First-principles data

Crystal & Symmetry & Case & Method & Remark & Result & expt. \\
\hline
BaAuGe$_2$(0 0 1) surface & #63 & 6.7 Å thick film & r2SCAN & - & work function 3.42 eV & - \\
LiH$_2$AsOF$_6$ & #74 & substitutional Mn on the Li site (Mn$_{\mathrm{Li}}$), substituted fraction x = 1/4 & DD-RSH-CAM & - & computed gap between filled and empty levels 5.510 eV; net spin moment of the cell 4 μB; largest spin moment on one atom 4.498 μB & - \\
Ta$_3$NbCo$_{12}$ & #187 & neutral Co antisite on the Ta site (Co$_{\mathrm{Ta}}$) (site 2 of 2), 48-atom simulation cell & PBEsol & - & density of states within about 0.4 eV of the Fermi level 1.172 states/eV per atom; spin polarisation near the Fermi level 2.20 %; largest spin moment on one atom 1.179 μB & - \\
Rb2HgC4N4 & Fd-3m & P substituting for C, 1 in 16 & r2SCAN & - & net spin moment of the cell 1 μB; largest spin moment on one atom 0.295 μB & - \\
A-type Y2O3 & P-3m1 & Na substituting for Y, 1 in 18 & LDA & doubtful: the moment doesn't fit the electron count, so bands are partly filled on this k-mesh & net spin moment of the cell 1.816 μB; largest spin moment on one atom 0.132 μB & - \\
MnSe & P63/mmc & (11-20) surface, 3.8 Å film & HSE06 & not the ground state & largest spin moment on one atom 4.353 μB & - \\
CrMn$_5$Fe$_2$ & #139 & neutral Fe antisite on the Mn site (Fe$_{\mathrm{Mn}}$) (next to 2 Cr, 4 Fe and 6 Mn), 32-atom simulation cell & r2SCAN+rVV10 & doubtful: the cell may not be fully relaxed & density of states within about 0.4 eV of the Fermi level 0.840 states/eV per atom & - \\
MgSc$_2$HfO$_6$ & #146 & neutral Sc vacancy (V$_{\mathrm{Sc}}$) (site 1 of 2), 40-atom simulation cell & PBEsol & - & net spin moment of the cell 2.998 μB; largest spin moment on one atom 0.476 μB & - \\
Ta5Mo4 & I4/mmm & (101) surface, 12.1 Å film & r2SCAN+SOC & - & density of states within about 0.2 eV of the Fermi level 0.804 states/eV per atom & - \\
Co$_3$NiGe$_8$ & #5 & neutral Co vacancy (V$_{\mathrm{Co}}$) (site 3 of 3), pure-element reservoirs, 36-atom supercell & r2SCAN & - & defect formation energy 1.13 eV & - \\
MoOCl4 & I4 & Nb substituting for Mo, 1 in 4 & rVV10 & - & net spin moment of the cell 0.995 μB; largest spin moment on one atom 0.140 μB & - \\
ScRh2CoC & P4/mmm & - & r2SCAN & - & lattice constant a 4.094 Å; lattice constant c 3.754 Å & - \\
LiHSe & #9 & substitutional As on the Se site (As$_{\mathrm{Se}}$), substituted fraction x = 1/24 & r2SCAN+rVV10 & doubtful: the result may have an error that comes from the set-up or the analysis & largest spin moment on one atom 0.100 μB & - \\
TaNiAl2 & - & (110) film, about 8 Å thick (on the ordered crystal's own axes), with Ga for the outermost Al & HSE06 & - & density of states within about 0.2 eV of the Fermi level 0.394 states/eV per atom & - \\
Ta6Ru5Rh & C2/m & - & HSE06 & - & computed band gap 0.00 eV & - \\
hexagonal-diamond Ge & - & substitutional Li atom (Li$_{\mathrm{Ge}}$), x_Li = 3.12% & r2SCAN & - & lattice constant a 3.984 Å; lattice constant c 6.653 Å; mean distance from the doped site to its 4 nearest neighbours 2.459 Å; change in volume per atom 0.300 % & - \\
BaIr & #194 & neutral Ba vacancy (V$_{\mathrm{Ba}}$), 32-atom simulation cell & HSE06 & doubtful & density of states within about 0.4 eV of the Fermi level 0.481 states/eV per atom & - \\
CaCrNiAs$_2$ & #119 & - & r2SCAN & doubtful & lattice constant a 3.880 Å; lattice constant c 12.14 Å & - \\
Rb3PtH5 & P4/mbm & Au substituting for Pt, 1 in 4 & vdW-DF-cx & doubtful: it includes the strain energy of another functional's geometry & substitution energy 2.35 eV & - \\
Cu$_4$CoSi$_2$S$_7$ & #5 & - & PBEsol & not the ground state & volume 17.0 Å³/atom & - \\
BaLaMn$_2$S$_5$ & #123 & neutral La vacancy (V$_{\mathrm{La}}$), 36-atom simulation cell & PBEsol+DMFT & not the ground state & largest lasting moment of a d shell in the paramagnet 3.834 μB; largest instantaneous moment of a d shell 3.973 μB & - \\
Pb$_2$Cd$_2$SnSe$_5$(11$\bar{2}$0) surface & #166 & 6.3 Å thick film & HSE06 & - & computed smallest direct gap 0.250 eV & - \\
wolframite-type GaTaO4 & P2/c & Zr substituting for Ga, 25% Zr & PBEsol & - & computed widest gap near the Fermi level 3.247 eV; computed gap between filled and empty levels 0.000 eV & undoped GaTaO4 (P2/c): band gap = 4.61 eV (powder, diffuse reflectance) \\
Sr$_2$Ir$_4$ZnSn$_3$ & #115 & neutral Sn vacancy (V$_{\mathrm{Sn}}$) (4-fold site), 30-atom simulation cell & r2SCAN & - & density of states within about 0.4 eV of the Fermi level 0.487 states/eV per atom & - \\